Within r2SCAN+rVV10, RuFePb$_{2}$O$_{6}$ (space group R3, no. 146) is found to have a magnetic moment of 0.00 μB/atom. AuNa$_{2}$P (space group Cmcm, no. 63) was studied in HSEsol, where its magnetic moment equals 0.00 μB/atom. Within r2SCAN+rVV10, PaCI (space group C2/m, no. 12) is found to have a density of 8.45 g/cm³, an energy above competing phases of 56 meV/atom, a cohesive energy of 6.22 eV/atom and a states at Fermi level of 0.49 per eV per atom. Within r²SCAN, NiAs-type MnO is found to have a magnetic moment of 0.00 μB/atom. Zn$_{4}$Cu$_{2}$IrRu (space group P4/mmm, no. 123) was studied in r²SCAN, where its volume equals 13.0 Å³/atom. Within HSEsol, Cu$_{3}$AgCl$_{4}$ (space group I$\bar{4}$2m, no. 121) is found to have a calculated band gap of 2.10 eV. Li2FeAuAs2 (space group P-4m2, #115) was studied in HSE06, where its calculated band gap equals 0.80 eV. Within r2SCANh, antifluorite Li$_{2}$Se (space group Fm$\bar{3}$m, no. 225) is found to have a calculated band gap of 4.00 eV. AlTlTe$_{2}$ (space group I4/mcm, no. 140) was studied in r2SCAN+rVV10, where its volume equals 31.0 Å³/atom. Within r2SCAN+rVV10, LiAgB2O4 (space group P-1) is found to have a density of 4.14 g/cm³ and a cohesive energy of 5.70 eV/atom. AuKTe (space group P6$_{3}$/mmc, no. 194) was studied in HSE06+D3, where its calculated least direct gap equals 0.14 eV and its density equals 7.03 g/cm³. Within r²SCAN, EuAgAs (space group P63/mmc) is found to have a largest atomic moment of 6.88 μB, a magnetisation of 1.15 T, a size of the spin polarisation at Fermi level of 100 % and a lead of parallel spins over the best other order of 7 meV per magnetic atom. Measurements on it find a saturation moment per atom of 2.217 μB (single crystal, in a saturating field, in the basal plane, 2 K, dc magnetization at 9 T). Within HSE06, GeO2 (space group I4/m) is found to have a formation energy of -1.65 eV/atom. Experiment gives GeO2 (phase not stated) a formation enthalpy of -580 kJ/mol (298 K). Within r2SCAN+rVV10, BaC$_{2}$ (space group C2/c, no. 15) is found to have a volume of 22.9 Å³/atom. Within r2SCAN+rVV10, ordered RbI$_{0.6}$Br$_{0.2}$Cl$_{0.2}$ (space group R3m, no. 160) is found to have a magnetic moment of 0.00 μB/atom. TiCuKSe$_{3}$ (space group Cmcm, no. 63) was studied in HSE06, where its calculated band gap equals 0.21 eV. Li2Fe3Ni9Si4P3 (space group P-6) (double counting: fixed, kelvin: 300) was studied in PBEsol+DMFT at 300 K with a fixed double counting, paramagnetic, where its paramagnet's gap by DMFT equals 0.0 eV, its mass enhancement by DMFT equals 2.5, its electronic heat capacity coefficient γ by DMFT, per formula unit equals 97.6 mJ/(mol K²), its paramagnet's largest lasting local moment along one axis by DMFT equals 0.9 μB and its largest instantaneous local moment along one axis by DMFT equals 1.97 μB. Ta$_{2}$CaO$_{6}$ (space group P4$_{2}$/mnm, no. 136) was studied in PBE, where its volume equals 12.9 Å³/atom. In experiments on Ta2CaO6 (Pnma), the volume is 12.41 Å³/atom (diffraction). Within HSE06, AlInO$_{3}$ (space group C2/m, no. 12) is found to have a calculated band gap of 4.31 eV. MnBaCl$_{4}$ (space group Cmc2$_{1}$, no. 36) was studied in r2SCAN+U+rVV10 fit to orders, Monte Carlo, where its Néel temperature by the fit to orders equals 35 K. RbZn4Sb4 (space group Cmmm) was studied in r2SCAN+rVV10, where its volume equals 30.3 Å³/atom. NiCrSi (space group Imma, no. 74) was studied in r²SCAN, where its formation energy equals -0.41 eV/atom. RbSbBrF$_{3}$ (space group P$\bar{1}$, no. 2) was studied in r²SCAN, where its density equals 4.23 g/cm³, its energy above competing phases equals -17 meV/atom and its cohesive energy equals 3.58 eV/atom. Experiment gives it a density of 4.23 g/cm³ (triclinic, single crystal, measured density). RuGdPO (space group P4/nmm, no. 129) was studied in r²SCAN, where its calculated band gap equals 0.00 eV. Within r2SCAN+rVV10, GaCsF$_{3}$ (space group Fm$\bar{3}$m, no. 225) is found to have a magnetic moment of 0.00 μB/atom. Within r2SCAN+rVV10, TlV2Cl5 (space group P21/m) is found to have a largest atomic moment of 2.32 μB, a magnetisation of 0.00 T and a lead of parallel spins over the best other order of -182 meV per magnetic atom. Within r2SCAN+rVV10, AlMgTlBr$_{7}$ (space group P$\bar{3}$, no. 147) is found to have a volume of 30.3 Å³/atom. Co$_{5}$La$_{2}$C$_{3}$ (space group P4/mbm, no. 127) was studied in r²SCAN, where its magnetic moment equals 0.47 μB/atom. Pd$_{4}$Sc$_{3}$ (space group R$\bar{3}$, no. 148) was studied in r²SCAN, where its magnetic moment equals 0.00 μB/atom. Zn$_{4}$Au$_{3}$Ir (space group R3, no. 146) was studied in r²SCAN, where its formation energy equals -0.19 eV/atom. Within r2SCAN+U, Cr$_{3}$Li$_{4}$F$_{12}$ (space group Pnnn, no. 48) (remark: the magnetic order is undecided) is found to have a magnetic moment of 0.53 μB/atom. Within HSE06, Ag$_{2}$SiP$_{2}$ (space group I$\bar{4}$2d, no. 122) is found to have a calculated band gap of 0.70 eV.